Simulation summary

| formula | symmetry | system | functional | remark | highest optical phonon frequency at Γ [cm⁻¹] | experiment |
|---|---|---|---|---|---|---|
| MgPb₅Se₂Te₄ | P3m1 | - | PET-OMat-S (machine-learned potential) | without LO-TO splitting | 180 | - |
| HgMg3S3Te | R3m | - | PET-MAD-S 1.6 (machine-learned potential) | without LO-TO splitting | 368 | - |
| MnCoZn2 | I4/mmm | - | PET-OMat-S (machine-learned potential) | without LO-TO splitting | 254 | - |
| B1 CdO | - | +2.25% [001] uniaxial strain | DFT-LDA | without LO-TO splitting | 290 | unstrained CdO (rocksalt, Fm-3m): highest zone-centre phonon = 262 cm⁻¹ (infrared measurements) |
| Cd3LaZr2 | P4/mmm | - | SevenNet-l3i5 (machine-learned potential) | doubtful: it relaxed to a cell whose proportions differ from the given one's by over 8%; without LO-TO splitting | 144 | - |
| C₁₂H₄F₄Cl₂O₂ | P1̄ | pressure: 4 GPa | PET-OMat-S+D3(BJ) (machine-learned potential) | without LO-TO splitting | 3193 | - |
| In₂Al₄As₅P | P3m1 | - | DFT (PBEsol) | without LO-TO splitting | 425 | - |
| V₄Fe₅Ga | P4/mmm | - | PET-OMat-S (machine-learned potential) | without LO-TO splitting | 318 | - |
| Fe₂Pd₇ | P3̄1m | - | EAM (force field) | without LO-TO splitting | 217 | - |
| BaIrGeO₆ | P312 | - | MACE-MPA-0 (machine-learned potential) | without LO-TO splitting | 645 | - |
| Fe₂Co₉Pd | P3m1 | - | MACE-MPA-0 (machine-learned potential) | without LO-TO splitting | 240 | - |
| NaScAsH | P6₃mc | - | DFT (PBEsol) | without LO-TO splitting | 1129 | - |
| Hg3Zn3Se4Te2 | Cm | - | Stillinger-Weber (force field) | without LO-TO splitting | 301 | - |
| ThFe₂Si₂ | I4/mmm | -2.4% [100] uniaxial strain | r2SCAN meta-GGA | without LO-TO splitting | 437 | - |
| Sr₂GaSe₄ | P2₁/c | - | r2SCAN meta-GGA | without LO-TO splitting | 287 | - |
| RuCo₂NiAl₂ | P3m1 | - | DFT (PBEsol) | without LO-TO splitting | 400 | - |
| ScSbSe₃ | - | two-dimensional (2D) nanosheet, +1.6% equibiaxial in-plane strain | DFT-LDA | without LO-TO splitting | 271 | - |
| NiAgPd₃Al | P6̄m2 | - | PET-OMat-S (machine-learned potential) | without LO-TO splitting | 250 | - |
| ScPd₂Sb | Fm3̄m | - | MACE-MPA-0 (machine-learned potential) | without LO-TO splitting | 170 | - |
| SrMg₆Al₂ | P4/mmm | - | vdW-DF-cx | without LO-TO splitting | 328 | - |
| UNi₄Al | F4̄3m | +3% equibiaxial strain in (001), other strain components zero | r2SCAN meta-GGA | without LO-TO splitting | 333 | - |
| NiAl₃ | Pmmm | - | PET-OMAD-S (machine-learned potential) | without LO-TO splitting | 411 | - |
| SrCd₅ | F4̄3m | - | HSE06 hybrid DFT | without LO-TO splitting | 161 | - |
| Li₂HfF₆ | P3̄1m | pressure: 9 GPa | DFT (PBEsol) | without LO-TO splitting | 625 | - |
| Ni₃Au₃Sn₂ | Pm | - | PET-OMat-S (machine-learned potential) | without LO-TO splitting | 209 | - |
| Mg₂HfZrIr₂Ga₂ | P4̄m2 | - | PET-OMat-S (machine-learned potential) | without LO-TO splitting | 282 | - |
| V₂WAl | P4₂/mmc | - | PET-OMat-S (machine-learned potential) | without LO-TO splitting | 384 | - |
| MgZnS2 | P-4m2 | +1.5% biaxial strain in the (001) plane | HSE06 hybrid DFT | without LO-TO splitting | 348 | - |
| UAs | Pm-3m | - | r2SCAN meta-GGA | doubtful; without LO-TO splitting | 126 | - |
| C₁₂H₁₄MnN₄O₁₄ | P1̄ | - | rVV10 | without LO-TO splitting | 3523 | - |
| C5H12N2S | P21/c | at 0.5 GPa | HSE06+D3(BJ) | doubtful: the cell isn't fully relaxed; without LO-TO splitting | 3412 | - |
| Mg₃Cu₄In | I4/mmm | - | DFT (PBEsol) | without LO-TO splitting | 291 | - |